Simulation summary

hybrid DFT (HSE06) gives Ba4CoO4S [No. 156] a calculated minimum direct energy gap of 2.92 eV.
r2SCAN+rVV10 predicts that S5Sc2 [No. 5] has a calculated minimum direct energy gap of 1.45 eV.
r2SCAN+U predicts that PbCuF4 [I4/mcm] has a calculated minimum direct energy gap of 2.66 eV.
r2SCAN+rVV10 gives AlCrO4F [P63/mmc] a calculated minimum direct energy gap of 2.49 eV.
DFT (r2SCAN) predicts that Cu2ZnO2 [Ibam] has a calculated minimum direct energy gap of 0.89 eV.
r2SCANh gives LiGaTe2 [Pna21] a calculated minimum direct energy gap of 2.73 eV, a calculated band gap with SOC of 2.20 eV, a crystallographic density Dx of 4.59 g/cm³ and an energy relative to competing phases of -29 meV/atom. Experiment gives LiGaTe2 (chalcopyrite, I-42d) a band gap of 2.31 eV.
hybrid DFT (HSE06) gives Fe2Se3 [No. 15] a calculated minimum direct energy gap of 1.63 eV.
r2SCAN+rVV10 predicts that Zn2(CO3)S [P21/c] has a calculated minimum direct energy gap of 4.10 eV.
DFT (r2SCAN) gives In3O6Y [No. 11] a calculated minimum direct energy gap of 2.47 eV.
hybrid DFT (HSE06) predicts that Cs10Ge4Pt3 [No. 121] has a calculated minimum direct energy gap of 1.53 eV and a calculated band gap with SOC of 1.48 eV.
r2SCAN+rVV10 predicts that GeLa2Te4 [No. 55] has a calculated minimum direct energy gap of 0.87 eV.
HSEsol gives Ag5CsTe3 [No. 136] a calculated minimum direct energy gap of 0.53 eV, a crystallographic density Dx of 7.27 g/cm³ and an energy relative to competing phases of -9 meV/atom.
hybrid DFT (HSE06) gives NiO [No. 194] a calculated minimum direct energy gap of 4.58 eV, a crystallographic density Dx of 6.79 g/cm³ and an energy relative to competing phases of 28 meV/atom. As measured, NiO (Fm-3m) has a density of 6.8 g/cm³ (theoretical density). As measured, NiO (R-3m) has a band gap of 3.5 eV (4 K, optical reflectivity).
r2SCAN+rVV10 gives La3S6Sc [No. 58] (nonmagnetic calculation) a calculated minimum direct energy gap of 0.81 eV.
hybrid DFT (HSE06) gives Cs5ISe2 [No. 140] a calculated minimum direct energy gap of 2.33 eV.
DFT (r2SCAN) gives Ga2O5Zn2 [No. 63] a calculated minimum direct energy gap of 1.59 eV.
DFT (r2SCAN) predicts that MnScN2 [Pmmn] has a calculated minimum direct energy gap of 0.87 eV.
hybrid DFT (HSE06) gives Al2Ca4Cu3Nd4O16 [No. 139] (remark: 4f levels left out) a calculated minimum direct energy gap of 2.69 eV.
r2SCAN+U gives AlMnO5Zr [No. 14] a calculated minimum direct energy gap of 1.55 eV.
r2SCANh gives cubic BaO3Zr a calculated minimum direct energy gap of 4.81 eV, a crystallographic density Dx of 6.22 g/cm³ and an energy relative to competing phases of -53 meV/atom. Measurements on it find a smallest direct gap of 4.86 eV (cubic perovskite, UV-visible transmittance) and a density of 6.26 g/cm³ (cubic, theoretical (X-ray) density).
hybrid DFT (HSE06) gives AlBaNaO3 [No. 15] a calculated minimum direct energy gap of 4.80 eV.
r2SCAN+U gives Sr3NiO4 [I-43m] a calculated minimum direct energy gap of 3.27 eV.
hybrid DFT (HSE06) predicts that LiS4ScZn2 [No. 156] has a calculated minimum direct energy gap of 3.40 eV.
hybrid DFT (HSE06) predicts that Al5Be4In4LiN20Si6 [No. 7] has a calculated minimum direct energy gap of 4.62 eV and an energy relative to competing phases of 66 meV/atom.
r2SCAN+rVV10 gives LaNbS4 [No. 52] a calculated minimum direct energy gap of 1.27 eV.
r2SCAN+rVV10 gives F6OSiTi [No. 4] a calculated minimum direct energy gap of 4.49 eV.
hybrid DFT (HSE06) predicts that KRuO3 [R-3] has a calculated minimum direct energy gap of 2.20 eV, a crystallographic density Dx of 4.30 g/cm³ and an energy relative to competing phases of 31 meV/atom.
hybrid DFT (HSE06) predicts that BiO4Pa [No. 166] has a calculated minimum direct energy gap of 4.44 eV, a crystallographic density Dx of 10.25 g/cm³ and an energy relative to competing phases of -37 meV/atom.
r2SCAN+U gives B2MnO8Si2 [No. 62] a calculated minimum direct energy gap of 5.26 eV.
r2SCAN+U gives norbergite-type BFe3O6 a calculated minimum direct energy gap of 2.19 eV.
DFT (r2SCAN) gives AsIrS3 [No. 62] a calculated minimum direct energy gap of 1.48 eV.
r2SCAN+rVV10 predicts that F7PtSn [No. 15] has a calculated minimum direct energy gap of 1.38 eV.